| compound | space group | case | functional | remark | result | observed |
|---|---|---|---|---|---|---|
| Pb3C2Ge | Imm2 | - | MACE-MPA-0 (machine-learned potential) | - | shear modulus (VRH average) 25.60 GPa; Hill-averaged Young's modulus 67.22 GPa; Poisson's ratio (Voigt–Reuss–Hill average) 0.313; polycrystalline P-wave velocity 3.250 km s⁻¹; vt (polycrystal) 1.695 km s⁻¹; elastic-constant Debye temperature TD 200.6 K | - |
| NaV₃NbO₉ | Pmn2₁, orthorhombic | - | PBE+U | - | length of lattice vector a 3.860 Å; unit-cell edge length b 6.357 Å; length of lattice vector c 14.99 Å | - |
| InGa₄As₅ | Imm2, orthorhombic | +1% biaxial strain in the (001) plane | PET-OMat-S+D3(BJ) (machine-learned potential) | - | E(ε) − E(0) 1.326 meV atom⁻¹; average in-plane stress (σxx + σyy)/2 (tensile > 0) 0.876 GPa | - |
| Co₂Al₅ | P6₃/mmc, hexagonal | +1.5% biaxial strain in the (0001) plane | EAM (force field) | - | E(ε) − E(0) 1.543 meV atom⁻¹; average in-plane stress (σxx + σyy)/2 (tensile > 0) 1.266 GPa | - |
| beta-InSe | - | - | PET-MAD-S 1.6+D3(BJ) (machine-learned potential) | - | wavenumber of the lowest-lying optical phonon at the Brillouin zone centre (negative if imaginary) 17.72 1/cm | - |
| WSn₂ReS₈ | P3m1, trigonal | - | PBE+D3(BJ) | - | length of lattice vector a 3.388 Å; length of lattice vector c 23.66 Å; mass per unit volume 6.099 g/cc; average nearest-neighbor distance ⟨dNN⟩ 2.497 Å | - |
| Hf2TaNbC4 | C2/m | - | DFT-r2SCAN | - | density of electronic states g(E) within roughly 0.4 eV on either side of the Fermi level 0.277 states/eV per atom | - |
| Si₂CGe | P3m1, trigonal | - | DFT-PBEsol | - | mean atomic volume 15.0 Å^3/atom | - |
| Ca₃LaGe₈ | P4̄m2, tetragonal | - | DFT-PBE | - | mean atomic volume 24.3 Å^3/atom | - |
| ScCuZn | Cmcm, orthorhombic | - | r2SCAN+rVV10 | - | E_f -0.34 eV per atom | - |
| Nb₂Cr₂CN | P4mm, tetragonal | -4.5% uniaxial strain along [100], other dimensions held | DFT-r2SCAN | - | average nearest-neighbor distance ⟨dNN⟩ 2.062 Å; shortest C–neighbor distance in the first coordination shell 2.052 Å; d_max from C to its first coordination shell 2.278 Å | - |
| Hf₂TiS₃Se₃ | - | ultrathin sheet, +3% biaxial strain in its plane | DFT-PBE | doubtful | ionization potential (IP) 5.91 eV | - |
| WSiC2 | P3m1 | - | MACE-MPA-0 (machine-learned potential) | - | mean atomic volume 11.4 Å^3/atom | - |
| Tl | Im-3m | - | DFT-PBEsol | - | calculated energy gap 0.00 eV | Tl (P63/mmc): band gap = 0 eV (a metal, no gap) |
| TaNb3N4 | P-6m2 | -1.5% uniaxial strain along [0001] | DFT-PBEsol | - | density of electronic states g(E) within roughly 0.2 eV on either side of the Fermi level 0.104 states/eV per atom; E(ε) − E(0) 6.051 meV atom⁻¹; σ (uniaxial, tension positive) -11.96 GPa | - |
| SrGdMn₂O₆ | Cmmm, orthorhombic | - | PBE+U | - | largest local magnetic moment (spin contribution) 6.860 Bohr magnetons | - |
| LaYTa2O8 | P2 | +1.6% biaxial strain in the (001) plane | SevenNet-l3i5 (machine-learned potential) | - | E(ε) − E(0) 3.939 meV atom⁻¹; average in-plane stress (σxx + σyy)/2 (tensile > 0) 2.850 GPa | - |
| AlBNAs | P6̄m2, hexagonal | - | PET-OMat-S+D3(BJ) (machine-learned potential) | - | E_f -0.17 eV per atom | - |
| LiI | Fm3̄m, cubic | -3% biaxial strain in the (001) plane | DFT-PBEsol | without LO-TO splitting | highest Γ-point phonon frequency 220 1/cm | LiI (Fm-3m): highest zone-centre phonon = 144 cm⁻¹ (film, far-infrared transmission) |
| InGa₂As₃ | P3m1, trigonal | - | DFT-PBE | - | mean atomic volume 25.7 Å^3/atom | - |
| Mg₃CdZn₂Te₆ | P3m1, trigonal | - | DFT-r2SCAN | - | E_f -0.79 eV per atom | - |
| HfTa₅C₆ | P3̄m1, trigonal | - | PET-OMAD-S (machine-learned potential) | - | C44 214.3 GPa; Poisson's ratio (Voigt–Reuss–Hill average) 0.265; polycrystalline P-wave velocity 5.973 km s⁻¹; vt (polycrystal) 3.375 km s⁻¹; elastic-constant Debye temperature TD 500.7 K | - |
| super-Cmcm InSb | - | - | r2SCAN+D3(BJ) | - | density of electronic states g(E) within roughly 0.4 eV on either side of the Fermi level 0.326 states/eV per atom | - |
| MgMnS₂ | C2/m, monoclinic | - | DFT (LDA) | - | reciprocal of the direction-averaged inverse hole effective mass 0.586 mₑ; largest local magnetic moment (spin contribution) 4.607 Bohr magnetons | - |